First-principles data

formula, space group, case, functional, remark, result, observed
Mg2Ca2Se3S, #38, -, DFT (PBEsol), -, atomic volume 24.3 Å³/atom, -
Ta2MgS6, #44, -, hybrid DFT (HSE06), -, E_form -0.94 eV/atom, -
TaNb2N3, P4/mmm, -, MACE-MPA-0 (machine-learned potential), -, atomic volume 12.9 Å³/atom, -
Co3Si, Fm-3m, -, LAK, -, atomic volume 11.2 Å³/atom, -
LaTe2, C2/m, "+1.5% uniaxial strain along [100], other dimensions held", DFT (PBEsol), -, lowest zone-centre optic mode frequency (negative when imaginary) 39.67 cm^-1, -
Fe4Ra2AsP3, #38, -, DFT-LDA, -, density of states N(E) averaged over approximately E_F ± 0.2 eV 0.509 states/eV per atom, -
VInO4, #63, "+1.5% (100) biaxial strain, out-of-plane dimension fixed", DFT (PBEsol), -, low-frequency dielectric constant 9.7, -
AuCaBaSb, #216, -, TM, -, E_form -0.83 eV/atom, -
KCN, Cc, -, DFT (PBEsol), -, E_form -0.23 eV/atom, "KCN (Fm-3m): formation enthalpy = -113 kJ/mol, or -0.3904 eV/atom (298 K)"
BeKSb, #187, -, DFT (PBEsol), without LO-TO splitting, highest Γ-point phonon frequency 509 cm^-1, -
ordered In0.5Ga0.5S, #140, -, HISS, doubtful, computed VBM–CBM gap 0.33 eV, -
CdZnSSe, #8, -1% (001) biaxial strain, HISS, -, computed VBM–CBM gap 2.55 eV, "Cd0.5Zn0.5S0.5Se0.5 (wurtzite, P63mc): band gap = 2.43 eV (film, 300 K, optical transmission)"
AgHg2InS4, I-42m, -, hybrid DFT (HSE06), -, electron band mass 0.10 m_e, -
Ni2TaZr3, #42, -, SevenNet-0 (machine-learned potential), -, E_form -0.25 eV/atom, -
BiLiRb2Cl6, #225, -, DFT (r2SCAN), -, E_form -1.81 eV/atom, -
W3Nb2, #166, -, DFT-LDA, -, density of states N(E) averaged over approximately E_F ± 0.2 eV 0.485 states/eV per atom, -